Computed values

Q: What does SevenNet-0 (machine-learned potential) give for TaNbCSi [R3m, rhombohedral] (remark: without LO-TO splitting)?
A: The top zone-centre optical mode is 571 1/cm.

Q: What does GGA-PBE give for layered hexagonal aluminum nitride (-2.4% uniaxial strain parallel to [0001]) (remark: without LO-TO splitting)?
A: The top zone-centre optical mode is 694 1/cm.
When AlN (F-43m) is measured, the highest zone-centre phonon is 646 cm⁻¹ (film, infrared spectroscopic ellipsometry).

Task: estimate the PET-OMAD-S (machine-learned potential) result for Mg2HgSeTe2 [I-4m2] (remark: without LO-TO splitting).
Answer: top zone-centre optical mode 271 1/cm

Task: estimate the MACE-MPA-0 (machine-learned potential) result for Al₈MoTi₃ [Imm2, orthorhombic] (remark: without LO-TO splitting).
Answer: top zone-centre optical mode 352 1/cm

Q: What does PET-OMat-S (machine-learned potential) give for CuAu-type Ga₀.₅In₀.₅As (-1% biaxial strain parallel to (001)) (remark: without LO-TO splitting)?
A: The top zone-centre optical mode is 233 1/cm.

Task: estimate the GGA-PBE result for WTi [Cmmm, orthorhombic] (remark: without LO-TO splitting).
Answer: top zone-centre optical mode 230 1/cm

Task: estimate the EAM (force field) result for Cu₃Au₇ [C2, monoclinic] (remark: without LO-TO splitting).
Answer: top zone-centre optical mode 196 1/cm

Q: What does GGA-PBEsol give for Be₂CdN₂ [P3̄m1, trigonal] (remark: without LO-TO splitting)?
A: The top zone-centre optical mode is 672 1/cm.

Q: What does MACE-MPA-0 (machine-learned potential) give for BiZrLaKO₆ [F4̄3m, cubic] (remark: without LO-TO splitting)?
A: The top zone-centre optical mode is 751 1/cm.

Q: What does GGA-PBEsol give for Cd₂AsCl [R3m, rhombohedral] (+2.4% biaxial strain parallel to (0001)) (remark: without LO-TO splitting)?
A: The top zone-centre optical mode is 201 1/cm.

Q: What does PET-OMat-S+D3(BJ) (machine-learned potential) give for indium nitride (-0.75% biaxial strain parallel to (0001)) (remark: without LO-TO splitting)?
A: The top zone-centre optical mode is 559 1/cm.
When InN (F-43m) is measured, the highest zone-centre phonon is 457 cm⁻¹ (film, Raman scattering).

Q: What does MACE-MPA-0 (machine-learned potential) give for ordered Sc₀.₇₅Al₀.₂₅N [R3̄m, rhombohedral] (remark: without LO-TO splitting)?
A: The top zone-centre optical mode is 684 1/cm.

Q: What does GGA-PBE give for GaBP₂ [P4̄m2, tetragonal] (fixed AlBP₂ cell) (remark: without LO-TO splitting)?
A: The top zone-centre optical mode is 660 1/cm.

Q: What does r²SCAN give for an ultrathin sheet of tantalum diselenide (remark: without LO-TO splitting)?
A: The top zone-centre optical mode is 260 1/cm.

Task: estimate the GGA-PBEsol result for Zn₆SeTe₅ [Cm, monoclinic] (remark: without LO-TO splitting).
Answer: top zone-centre optical mode 202 1/cm

Task: estimate the Stillinger-Weber (force field) result for CdTe [P6422] (remark: without LO-TO splitting).
Answer: top zone-centre optical mode 173 1/cm
When CdTe (F-43m) is measured, the highest zone-centre phonon is 141 cm⁻¹ (Raman scattering).

Task: estimate the PET-OMat-S (machine-learned potential) result for cubic SrTiO3 [Pm-3m] (-1.5% uniaxial strain along [001]) (remark: without LO-TO splitting).
Answer: top zone-centre optical mode 534 1/cm
Experimentally, unstrained SrTiO3 (cubic perovskite, Pm-3m) has a highest zone-centre phonon of 546 cm⁻¹ (earlier experimental reports).

Task: estimate the GFN1-xTB (tight binding) result for fluorite-type cobalt disilicide (-2% biaxial strain parallel to (001)) (remark: without LO-TO splitting).
Answer: top zone-centre optical mode 353 1/cm

Task: estimate the PET-OMAD-S (machine-learned potential) result for Cd₆SeTe₅ [P2/m, monoclinic] (remark: without LO-TO splitting).
Answer: top zone-centre optical mode 141 1/cm

Q: What does GGA-PBE give for ZnGa [P4/mmm, tetragonal] (fixed AgZn cell) (remark: without LO-TO splitting)?
A: The top zone-centre optical mode is 138 1/cm.

Q: What does PW91 give for tetragonal hafnium oxide (remark: without LO-TO splitting)?
A: The top zone-centre optical mode is 654 1/cm.
As measured, HfO2 (P21/c) has a highest zone-centre phonon of 773 cm⁻¹ (Raman scattering).

Q: What does PBE+D3(BJ) give for tantalum pentoxide [P2₁/m, monoclinic] (fixed V₂O₅ cell) (remark: without LO-TO splitting)?
A: The top zone-centre optical mode is 981 1/cm.

Task: estimate the PET-OMAD-S (machine-learned potential) result for Sb2WO6 [Aea2] (remark: without LO-TO splitting).
Answer: top zone-centre optical mode 982 1/cm
In experiments on Sb2WO6 (P-1), the highest zone-centre phonon is 884 cm⁻¹ (nanostructure, 295 K, Raman).

Q: What does SevenNet-0 (machine-learned potential) give for Ag2Au2SSe [Amm2] (remark: without LO-TO splitting)?
A: The top zone-centre optical mode is 256 1/cm.